First-principles data

r²SCAN+U run on Mn₂SrBa₄O₉ (P321) finished: average volume per atom = 15.6 A^3/atom
r²SCAN+rVV10 run on AuPCl₄ (P2₁/c) finished: average volume per atom = 25.9 A^3/atom
r²SCAN run on Np₂MgCaO₈ (Cmmm) finished: average volume per atom = 13.4 A^3/atom
r²SCAN+rVV10 run on Tl₂TeI₂Cl₄ (I4/m) finished: average volume per atom = 32.0 A^3/atom
r²SCAN+rVV10 run on BiCoLa₄Sb (Cmcm) finished: average volume per atom = 31.2 A^3/atom
r²SCAN run on Ca6Al2Bi (Immm) finished: average volume per atom = 32.6 A^3/atom
r²SCAN run on Nb₅P₃ (Pnma) finished: average volume per atom = 15.8 A^3/atom
r²SCAN+U run on Ti₇MnCaSr₇O₂₄ (R3m) finished: average volume per atom = 11.8 A^3/atom
r²SCAN+rVV10 run on CrO₂Cl₂ (P2₁) finished: average volume per atom = 20.5 A^3/atom
r²SCAN run on Cs4BaP6O18 (P31c) finished: average volume per atom = 18.3 A^3/atom; vs measured: volume 18.15 Å³/atom (diffraction)
r²SCAN+rVV10 run on NaTlNbCl6 (P-31c) finished: average volume per atom = 29.0 A^3/atom
r²SCAN+U+rVV10 run on CuCr₂O₇·2H₂O (P2₁/c) finished: average volume per atom = 10.6 A^3/atom; vs measured: volume 11.31 Å³/atom (diffraction)
r²SCAN+rVV10 run on C16H15NO2 (P-1) finished: average volume per atom = 9.2 A^3/atom
r²SCAN+rVV10 run on Y₈SiBi₅ (I-4) finished: average volume per atom = 28.4 A^3/atom
r²SCAN run on Pd₁₂Y₄Si (Im-3m) finished: average volume per atom = 17.2 A^3/atom
r²SCAN+U+rVV10 run on MnCs₂I₆ (Fm-3m) finished: average volume per atom = 40.3 A^3/atom
r²SCAN+rVV10 run on C₁₆H₂₀ClNO₂ (P-1) finished: average volume per atom = 8.5 A^3/atom
r²SCAN+rVV10 run on C₆H₆MnO₆S (Pnma) finished: average volume per atom = 10.8 A^3/atom; vs measured: volume 11.22 Å³/atom (293 K, diffraction)
r²SCAN+rVV10 run on RbCsHBr₃ (Cmcm) finished: average volume per atom = 38.6 A^3/atom
r²SCAN run on PtPd₉Sc₂ (P4/mmm) finished: average volume per atom = 15.4 A^3/atom
r²SCAN run on TaMn2 (P63/mmc) finished: average volume per atom = 14.2 A^3/atom; vs measured: volume 13.26 Å³/atom (diffraction)
r²SCAN+rVV10 run on SrCaAu2Sb2 (P-3m1) finished: average volume per atom = 26.3 A^3/atom
r²SCAN run on K₃AsF₆Cl₂ (C2/m) finished: average volume per atom = 21.6 A^3/atom
r²SCAN+U run on Mn₂Cs₃Cl₂F₅ (I4/mmm) finished: average volume per atom = 21.5 A^3/atom